When LiZrPdAl in P-43m is calculated with rMS-RPBEl, the formation energy is -0.5 eV/atom. We ran PET-MAD-S 1.6 (machine-learned potential) on CaCuAs in P-62m and found that its bulk modulus is 64 GPa. We ran DFT (PBEsol) on Co5Pd4Ni in P3m1 (ε_[1-100] = +1%, uniaxial) and found that its mean transverse strain is -0.296 %. We ran r2SCAN meta-GGA on Na2UO4 in Cmmm and found that its lowest optical phonon at the zone centre (negative if imaginary) is 73.31 cm⁻¹. We ran HSE06 hybrid DFT on VTaSe4 in P2/c and found that its calculated band gap is 0.0 eV. We ran HSE06+D3 on C51H33Cl3O4S4 in P1 (under 2 GPa) and found that its longest distance from C to its first shell of neighbours is 1.531 Å and its change in volume is -9.994 %. We ran HSE06+D3(BJ) on C6Al2Cl10N2Se4 in P-1 and found that its calculated band gap is 1.2 eV. When Fe2Pt5Zn in I4/mmm (spin-unpolarized) is calculated with HSE06 hybrid DFT, the calculated band gap is 0.0 eV. We ran HSE06 hybrid DFT on Ca5MgTe5S in Cm (+0.75% biaxial strain in the (100) plane) and found that its calculated band gap is 2.4 eV. When Sc4TeSe5 in C2 (+2.4% uniaxial strain along [100]) is calculated with r2SCAN meta-GGA (remark: doubtful), the mean electron effective mass is 1.26 m_e. When Cd3HgS4 in Amm2 (-1.5% biaxial strain parallel to (010)) is calculated with mBJ, the median energy of the optical transitions is 6.977 eV. When Hf2Sn3Te10 in P-3m1 is calculated with r2SCAN+D3(BJ), the calculated band gap is 0.0 eV. When RuPtCuAl in F-43m is calculated with MACE-MPA-0 (machine-learned potential), the elastic constant C11 is 152.5 GPa, the elastic constant C12 is 195.4 GPa and the elastic constant C44 is 70.79 GPa. We ran EAM (force field) on Fe5Pt4Ni in P4/mmm and found that its volume is 12 Å³/atom. We ran GW (G0W0 from HSE06) on Sb2SnTeSe4 in P1 and found that its calculated band gap is 1.8 eV. When SrMoS4 in I4_1/amd (+1.5% biaxial strain parallel to (001)) is calculated with r2SCAN meta-GGA, the calculated band gap is 1.3 eV. We ran GFN1-xTB (tight binding) on 1T-TiS2 ([1-100]–[11-20] shear strain: +1.5%) and found that its calculated band gap is 0.0 eV. Experimentally, unstrained TiS2 (C6 (CdI2 type), P-3m1) has an optical gap of 0.7 eV (298 K, near-stoichiometric, slightly Ti-rich). When V3IrN in Pm-3m is calculated with r2SCAN meta-GGA, the calculated band gap is 0.0 eV. We ran DFT (PBEsol) on Ti2Nb3Co5 in P4/mmm (cell parameters taken from Ti2Nb3Ru5) and found that its density of states within about 0.2 eV of the Fermi level is 1.197 states/eV per atom, its spin polarisation near the Fermi level is 11.38 %, its elastic constant C11 is -759.4 GPa, its elastic constant C12 is -852.5 GPa, its elastic constant C13 is 851.4 GPa and its elastic constant C33 is -410.8 GPa. When Mo3GaC2 in P63/mmc is calculated with DFT (PBEsol), the volume is 12 Å³/atom. We ran HSE06+D3 on CS2 in Cmce (-0.8% biaxial strain parallel to (001)) and found that its lattice constant a is 6.581 Å, its lattice constant b is 5.528 Å, its density is 1.433 g/cm³, its mean distance to the nearest neighbour is 1.542 Å, its shortest distance from C to its first shell of neighbours is 1.542 Å and its longest distance from C to its first shell of neighbours is 1.542 Å. When CS2 (Cmce) is measured, a = 6.344, b = 5.524, c = 8.997 Å (single crystal, 143 K, single-crystal X-ray diffraction, on the paper's own axes). When unstrained CS2 (Cmce) is measured, the density is 1.554 g/cm³. We ran rVV10 on ScOBr in C2/m (remark: doubtful) and found that its hole mass (harmonic mean over directions) is 1.316 m_e. When MnCo6 in C2/m is calculated with MEAM (force field), the volume is 11 Å³/atom. When Ti3S2SeTe3 in R3 is calculated with r2SCAN+D3(BJ), the reflectance at 589 nm is 35.58 %, the refractive index at 589 nm is 2.976, the extinction coefficient at 589 nm is 1.634, the refractive index at 193 nm is 1.350 and the extinction coefficient at 193 nm is 1.435.